Formula  Symmetry  Case  Theory  Remark  Result  measured
tetragonal NaBaAgSnS4  No. 82  1 GPa  r2SCAN+D3(BJ)  -  V/N 24.8 A^3/atom  -
LaCoNiAs2  I-4m2  -2% uniaxial strain along [001]  DFT-HSE06  doubtful  strain-induced change in total energy 1.593 meV atom⁻¹; σ (uniaxial, tension positive) -1.187 GPa  -
tetragonal VMo5Ge2  No. 115  -  DFT-r2SCAN  -  phonon-limited in-plane resistivity ρ_ab at 300 K 21.46 μΩ·cm; ρ_c (phonon-limited, 300 K) 22.42 μΩ·cm; e-ph coupling constant 0.531; electron mean free path (EMFP) at 300 K 5.158 nm  -
monoclinic Na2ZnPbSeS3  No. 8  -  DFT-r2SCAN  doubtful  directional harmonic mean hole mass ⟨1/m_h*⟩⁻¹ 1.452 m_0  -
monoclinic CdCu2GeTeSe3  No. 8  -  DFT-HSE06  -  theoretical band-gap energy 0.81 eV  -
tetragonal Rb5KSOTe  No. 99  -  DFT-HSE06  -  theoretical band-gap energy 1.75 eV  -
monoclinic Rb2NaGaI4  No. 10  2 GPa  r2SCAN+SOC  -  V/N 38.0 A^3/atom  -
hexagonal Li3AgTe  No. 176  -  SevenNet-l3i5 (machine-learned potential)  -  V/N 23.2 A^3/atom  -
Ta2TiIr  Fm-3m  -  HSE12s  -  lowest optical phonon frequency at Γ (imaginary shown as negative) 152.2 1/cm  -
Mn2GeTe4  I-42m  -  DFT-PBEsol  without LO-TO splitting  highest optical phonon frequency at Γ 222 1/cm  -
orthorhombic In4Ga2P3As3  No. 25  -  DFT-r2SCAN  -  density ρ 5.045 g/cm3; mean nearest-neighbour (NN) spacing 2.511 Å; unit-cell parameter a 4.132 Å; cell length b 4.133 Å; c-axis lattice parameter 17.66 Å; average nearest-neighbor distance at the 4-coordinate As site 2.568 Å  -
TaNb2HfN4  Pmm2  -  optB88-vdW  -  V/N 11.3 A^3/atom  -
monoclinic Nb6Pt3Cu2Ni  No. 12  -  vdW-DF2  -  V/N 16.9 A^3/atom  -
trigonal AlBNP  No. 156  biaxial ε_∥ = -1.5%, (0001) plane  vdW-DF3-opt2  -  V/N 11.3 A^3/atom  -
trigonal SrCaAu2Ga2  No. 164  -  r2SCAN+D3(BJ)-ATM+SOC  -  V/N 22.6 A^3/atom  -
CuNiGaAl  P4mm  on the lattice of PdNiGaAl  DFT-HSE06  -  theoretical band-gap energy 0.00 eV  -
BSeF  P3m1  -  rev-vdW-DF2  without LO-TO splitting  highest optical phonon frequency at Γ 1178 1/cm  -
rhombohedral MoHf2S6  No. 148  -  r2SCAN+rVV10  -  electronic density of states near the Fermi level (within about 0.2 eV) 0.353 states/eV per atom; degree of spin polarisation around E_F 99.92 %; isotropic shear modulus μ (Hill approximation) 27.08 GPa; polycrystalline Young's modulus (Hill) 66.24 GPa; c11 138.4 GPa; c12 29.32 GPa  -
xenotime-type LuPO4  -  [001] axis strained uniaxially by -1.5%  DFT-PBEsol  without LO-TO splitting  highest optical phonon frequency at Γ 1055 1/cm  unstrained LuPO4 (I41/amd): highest zone-centre phonon = 1067 cm⁻¹ (295 K, micro-Raman)
zinc blende AlAs  No. 216  biaxial ε_∥ = +0.75%, (001) plane  SG4  -  strain-induced change in total energy 0.799 meV atom⁻¹; half-trace of the in-plane stress tensor (compression negative) 0.770 GPa  -
hexagonal RbCdP  No. 187  -  PBEsol+D3(BJ)  -  V/N 27.8 A^3/atom  -
orthorhombic ordered LaAl0.5Ga0.5  No. 38  -  DFT-HSE06  -  V/N 29.1 A^3/atom  -
tetragonal Cr3WSb8  No. 89  -  DFT-HSE06  -  magnetic moment 0.88 Bohr magnetons per atom  -
orthorhombic HgCu2Bi  No. 59  -  WC  -  V/N 19.4 A^3/atom  -